Computed values

According to DFT (PBEsol), trigonal ordered Hf<sub>0.5</sub>Ti<sub>1.5</sub>Zn (P-3m1) (at the lattice parameters of HfTi<sub>3</sub>Al<sub>2</sub>) has a mean distance to the nearest neighbour of 2.695 Å and a mean distance from the Zn site to its 11 nearest neighbours of 2.860 Å. At the r2SCAN meta-GGA level, tetragonal SrNiSi (P4/nmm) shows a resistivity at 300 K of 23.5 μΩ cm. At the r2SCAN meta-GGA level, tetragonal Sc<sub>2</sub>BiO<sub>2</sub> (I4/mmm) shows a density of states within about 0.4 eV of the Fermi level of 0.118 states/eV per atom. When ZrSi (Cmcm) is measured, the volume is 17.49 Å³/atom (diffraction). At the MS2 level, β-ZrSi (Cmcm) shows a volume of 17.5 Å³/atom. At the DFT (PBEsol) level, rhombohedral TlCu<sub>2</sub>InCl<sub>6</sub> (R-3) shows a shear modulus (Hill average) of 5.14 GPa, a Young's modulus (Hill average) of 14.32 GPa, an elastic constant C11 of 37.82 GPa, an elastic constant C12 of 19.67 GPa and an elastic constant C13 of 19.60 GPa. At the DFT (PBEsol) level, rhombohedral Al<sub>2</sub>CO (R-3m) (remark: without LO-TO splitting) shows a highest zone-center phonon of 761 cm-1. At the r2SCAN meta-GGA level, cubic Ag<sub>7</sub>Sn (Fm-3m) ((111) plane strained biaxially by +0.5%) (remark: without LO-TO splitting) shows a highest zone-center phonon of 161 cm-1. At the HSE06 hybrid DFT level, trigonal RbK3Na2As2 (P3m1) (-2% uniaxial strain along [11-20]) shows a volume of 33.3 Å³/atom. At the HSEsol level, rhombohedral Mg<sub>2</sub>ScTaO<sub>6</sub> (R3) ((0001) plane strained biaxially by +1.5%) shows a theoretical smallest direct gap of 6.107 eV. At the AM05 level, hexagonal CaRh<sub>3</sub>GaGe (P-6m2) (remark: doubtful) shows a density of states within about 0.2 eV of the Fermi level of 0.621 states/eV per atom. At the PET-OMat-S (machine-learned potential) level, NaCuSe (P63/mmc) shows a formation energy of -0.61 eV/atom. According to MEAM (force field), tetragonal NiCu<sub>2</sub> (I4/mmm) (uniaxial strain ε = -1.6% along [110]) has a lowest optical phonon at the zone centre (negative if imaginary) of 133.3 cm⁻¹.